Benchmark for beta-acetonitrile (C2H3N) (Cmc21)

Volume: calculated: r2SCAN+D3(BJ) 9.501 Å³/atom; CHGNet 0.3.0+D3(BJ) (machine-learned potential) 9.868 Å³/atom; PET-OMat-S+D3(BJ) (machine-learned potential) 9.68 Å³/atom; rVV10 9.387 Å³/atom; SevenNet-0+D3(BJ) (machine-learned potential) 9.188 Å³/atom; PBEsol+D3(BJ) 8.952 Å³/atom; vdW-DF3-opt1 9.113 Å³/atom; DFT (LDA) 8.278 Å³/atom; r2SCAN+D4 9.625 Å³/atom; HSE06+D3 10.07 Å³/atom | lab: 10.74 Å³/atom (206 K, diffraction)